Simulation summary

ordered Ga₀.₇₅Al₀.₂₅N (P3m1, trigonal) by PBE+D3 → computed minimum direct band gap 2.324 eV [experimental value: Ga0.75Al0.25N (alloy, P63mc): band gap = 3.95 eV (film, 106 nm, 300 K, spectroscopic ellipsometry)]